Simulation summary

Formula, Space group, Theory, Remark, Result, observed
AuBe₁₂, "I4/mmm, No. 139", GGA-PBE, -, volume per atom 8.8 Å³/atom, -
(NO)(BrF₄), "I4cm, No. 108", r²SCAN+D4, -, E_form -0.80 eV/atom, -
Cs2Tl2V2O7, R-3m, r²SCAN, -, volume per atom 22.0 Å³/atom, -
ZnTi(BO₃)₂, "R-3, No. 148", r²SCAN+rVV10, -, net magnetization 0.00 μB/atom, -
KSnBi, "P6₃mc, No. 186", r²SCAN+rVV10, -, density ρ 5.38 g/cm3; energy above the convex hull of competing phases -23 meV/atom; atomisation energy per atom 2.66 eV/atom, -
Cs₃K₂ThP₃, "C2/m, No. 12", HSE, -, computed direct band gap 1.89 eV, -
KCu₂TaS₄, "P2, No. 3", HSE, -, computed direct band gap 3.10 eV, -
Li₅CuIn₃, "P3m1, No. 156", r²SCAN, -, net magnetization 0.00 μB/atom, -
CuSbSe2, Pnma, HSE06+D3, -, E_form -0.18 eV/atom, "formation enthalpy = -98.4 kJ/mol (at 298 K, by electromotive force measurements)"
PaHfMo₂, "Fm-3m, No. 225", r²SCAN, -, net magnetization 0.00 μB/atom, -
RuIrInSn₃, "R3m, No. 160", "PET-MAD, harmonic, on a structure that the potential relaxed and DFT didn't", -, "wavenumber of the lowest-lying q = 0 optical phonon computed with an ML potential (negative for an unstable mode) 51 cm^-1; highest Γ-point phonon frequency without LO-TO splitting (machine-learning potential) 170 cm^-1; lowest phonon frequency at cell-doubling wavevectors from a machine-learning potential (negative if imaginary) 31 cm^-1; frequency of the most unstable phonon mode with a machine-learned interatomic potential (negative, or 0 if all modes are stable) 0 cm^-1; highest phonon frequency from a machine-learned interatomic potential 181 cm^-1; average phonon frequency from a machine-learning interatomic potential 115 cm^-1", -
HgAl2S4, I-4, r²SCAN, -, static dielectric constant κ 10.0, -
K₄Si₃B₃O₁₂Cl, "P-43n, No. 218", "r²SCAN, of the electrons alone, at long wavelengths", -, refractive index anisotropy (Δn) 0.000; real part of the refractive index 1.556, -
ZrNBr, I-4m2, r²SCAN+rVV10, -, density ρ 4.78 g/cm3; energy above the convex hull of competing phases 136 meV/atom; atomisation energy per atom 5.89 eV/atom, -
MnNiAs2, P-3m1, r²SCAN, -, maximum magnetic moment on an individual atom 3.52 μB; net magnetization 0.00 T; absolute spin polarisation at the Fermi level 0.0 %; energy of the lowest non-ferromagnetic order relative to the ferromagnetic state -75 meV per magnetic atom, -
WS₄, "C2, No. 5", r²SCAN+D4, -, density ρ 4.95 g/cm3; energy above the convex hull of competing phases 41 meV/atom, -
Na₂Li₂BaP₂, "R-3m, No. 166", r²SCAN+rVV10, -, volume per atom 22.1 Å³/atom, -
Na₂ZnCl₄, "I-42m, No. 121", r²SCAN+rVV10, -, density ρ 2.11 g/cm3; atomisation energy per atom 3.08 eV/atom, -
Ti2CSb2, R-3m, r²SCAN+rVV10, -, current spin polarization P (majority minus minority) 0.0 %; Fermi velocity (RMS average) 6.35 10⁵ m/s; min. plasma freq. over all directions 1.31 eV; ρ_0λ 11.7 10⁻¹⁶ Ω m²; resistivity–mean free path product along the most favorable axis 8.1 10⁻¹⁶ Ω m²; ρ × λ (worst-case axis) 89.6 10⁻¹⁶ Ω m², -
NaSbO2, C2/c, r²SCAN, without LO-TO splitting, maximum zone-center phonon frequency (no LO-TO splitting) 605 cm^-1, -
NaLaS₂, "R-3m, No. 166", r²SCAN, -, volume per atom 25.6 Å³/atom, -
Ca₂Y₂Sb₃, "I2₁3, No. 199", "a learned potential, at 300 K with vibrations, on a structure that the potential relaxed and DFT didn't", -, V(300 K) from an ML potential including phonons 28.64 Å³/atom, -
Al₂TeSe₄, "I4/m, No. 87", r²SCAN+rVV10, -, net magnetization 0.00 μB/atom, -
B20 RuGe, -, r²SCAN, -, volume per atom 14.3 Å³/atom, -